First-principles data

r²SCAN gives CaBeAsF in P4/nmm a ΔH_f of -2.1 eV per atom.

r²SCAN gives Ba3AlSb3 in Cmce a ΔH_f of -1.1 eV per atom.

HSE06+D3 gives KAl2(PO4)2F·4H2O in Pba2 a ΔH_f of -2.0 eV per atom.

r²SCAN predicts that Mg2Rh5BeB2 in P4/mbm has a ΔH_f of -0.6 eV per atom.

revTPSS gives TiAsTe in Immm a ΔH_f of -0.8 eV per atom.

r²SCAN predicts that Li3PaS4 in P2/c has a ΔH_f of -1.7 eV per atom.

r²SCAN gives Ta5Ga3 in I4/mcm a ΔH_f of -0.3 eV per atom. In the lab, it shows a formation enthalpy of -226.4 kJ/mol (powder, direct synthesis calorimetry at 1373 K).

r²SCAN gives Cr23C6-type Fe23B6 in Fm-3m a ΔH_f of -0.1 eV per atom.